Computed values

Task: estimate the RPBE result for hexagonal Ru3 Si1 Sn1 Y1 in P-6m2, #187 (+3.6% biaxial strain in the (0001) plane) (remark: doubtful).
Answer: density of states N(E) averaged over approximately E_F ± 0.2 eV 1.071 states/eV per atom

Q: What does PBEsol give for orthorhombic ordered Ta0.5Nb0.5N in Pmm2, #25?
A: The formation energy is -1.4 eV per atom.

Q: What does PBEsol give for rhombohedral Al4 As1 N1 P2 in R3m, #160 (remark: doubtful: it includes the strain energy of another functional's geometry)?
A: The formation energy is -0.5 eV per atom.

Task: estimate the PBE+D3(BJ) result for AlBN2 in P-6m2 (at 2 GPa) (remark: doubtful).
Answer: minimum optical phonon frequency ω_min at the Γ point (imaginary modes negative) -142.6 1/cm

Q: What does PW91 give for monoclinic Hf1 Mg1 O12 Sc6 in C2, #5 (-1% biaxial strain in the (001) plane)?
A: The hole eff. mass (directional harmonic avg.) is 2.829 m0.

Q: What does PBE give for orthorhombic C1 N2 Nb2 Ta1 in Imm2, #44 (+3% biaxial strain in the (001) plane)?
A: The density of states N(E) averaged over approximately E_F ± 0.2 eV is 0.343 states/eV per atom.

Q: What does PET-OMat-S (machine-learned potential) give for orthorhombic C1 Hf1 N3 Ti3 in Amm2, #38?
A: The bulk elastic modulus is 253 GPa.

Task: estimate the HSE06@PBE result for a 2D form of Sb2 Se2 Te1 (-3% biaxial strain in its plane).
Answer: calculated VBM–CBM gap 1.4 eV

Q: What does PBEsol give for Pt2P in Fm-3m (remark: without LO-TO splitting)?
A: The highest-frequency Γ mode without LO–TO splitting is 246 1/cm.

Task: estimate the PBEsol result for monoclinic Pt1 Si4 Ti3 in Pm, #6.
Answer: mean atomic volume 14 Å^3/atom

Q: What does vdW-DF-cx give for hexagonal Cl3 Cs1 Ni1 in P6_3/mmc, #194 (+1.2% uniaxial strain along [0001])?
A: The net spin moment is 0.4 μB/atom.

Q: What does GFN1-xTB (tight binding) give for osbornite (TiN) (+1.5% biaxial strain in the (001) plane) (remark: without LO-TO splitting)?
A: The highest-frequency Γ mode without LO–TO splitting is 315 1/cm.

Q: What does r2SCAN give for YAlBN3 in P3m1?
A: The mean atomic volume is 11 Å^3/atom.

Q: What does CHGNet 0.3.0 (machine-learned potential) give for hexagonal Ba1 Cl2 in P-62m, #189 (-3% uniaxial strain along [0001], other dimensions held)?
A: The elastic strain energy is 2.969 meV atom⁻¹ and the σ_uniaxial (tensile > 0) is -1.040 GPa.

Q: What does PBE give for cubic Cl6 Cs1 Rb1 Zr1 in F-43m, #216?
A: The bulk elastic modulus is 9 GPa.

Q: What does PBE give for orthorhombic Ba1 Ca1 I1 P1 in Pmm2, #25 (remark: doubtful)?
A: The hole eff. mass (directional harmonic avg.) is 1.126 m0.

Task: estimate the PBE+D3(BJ) result for trigonal Ga4 S1 Se1 Te2 in P3m1, #156.
Answer: bulk elastic modulus 30 GPa

Q: What does PBEsol give for orthorhombic Cr1 N4 Nb2 W1 in Pmm2, #25?
A: The density of states N(E) averaged over approximately E_F ± 0.4 eV is 0.380 states/eV per atom, the near-E_F spin polarization is 23.69 %, the maximum local spin moment is 1.118 μ_B and the configurational energy (Fmm2 ordering taken as zero) is 21.31 meV atom⁻¹.

Q: What does GW (G0W0@PBE) give for Sc2InAlN4 in Cmmm?
A: The calculated VBM–CBM gap is 1.8 eV.

Q: What does LDA give for trigonal B2 N1 Sb1 in P3m1, #156?
A: The formation energy is 0.5 eV per atom.

Task: estimate the PBE result for trigonal C2 Si1 V1 in P3m1, #156.
Answer: density of states N(E) averaged over approximately E_F ± 0.2 eV 0.432 states/eV per atom

Task: estimate the PBEsol result for Li5SbO in F-43m (on the lattice of Li5BiO).
Answer: hole eff. mass (directional harmonic avg.) 0.242 m0

Q: What does CHGNet 0.3.0 (machine-learned potential) give for Mg3CuO4 in Pm-3m?
A: The mean atomic volume is 10 Å^3/atom.

Q: What does PBEsol give for tetragonal Hf2 La1 Na1 O6 in P4/mmm, #123?
A: The mean atomic volume is 13 Å^3/atom.

Task: estimate the optB88-vdW result for trigonal Al3 B1 In2 N6 in P3m1, #156 (remark: doubtful: the gap is so narrow that the bands may be inverted).
Answer: electron band mass 0.21 m0

Task: estimate the PBEsol result for a sheet of VHfS2Se2 (+0.5% biaxial strain in its plane).
Answer: net spin moment 0.2 μB/atom

Q: What does PBEsol give for orthorhombic O3 Pb1 Zr1 in Amm2, #38 (+1% uniaxial strain along [010])?
A: The calculated lowest direct bandgap is 2.780 eV.

Task: estimate the PBE result for trigonal Cd1 Mg1 S1 Se1 in P3m1, #156 (-0.8% biaxial strain in the (10-10) plane).
Answer: elastic strain energy 0.756 meV atom⁻¹ and mean in-plane normal stress in the tension-positive convention -0.575 GPa

Task: estimate the PBE result for trigonal ordered Ga0.625Al0.375N in P3m1, #156.
Answer: mean atomic volume 11 Å^3/atom

Q: What does PBE+rVV10L give for rock-salt InN (remark: without LO-TO splitting)?
A: The highest-frequency Γ mode without LO–TO splitting is 265 1/cm.
Experimentally, InN (F-43m) has a highest zone-centre phonon of 457 cm⁻¹ (film, Raman scattering).

Q: What does r2SCAN give for monoclinic ordered Zr0.5Ti0.5N in C2/m, #12 (-4.5% uniaxial strain along [001])?
A: The density of states N(E) averaged over approximately E_F ± 0.4 eV is 0.373 states/eV per atom, the elastic strain energy is 28.77 meV atom⁻¹ and the σ_uniaxial (tensile > 0) is -19.10 GPa.

Q: What does PBEsol give for beta-Ga2O3 in C2/m, #12?
A: The calculated VBM–CBM gap is 2.0 eV.
As measured, it has a band gap of 4.8 eV (β, 298 K).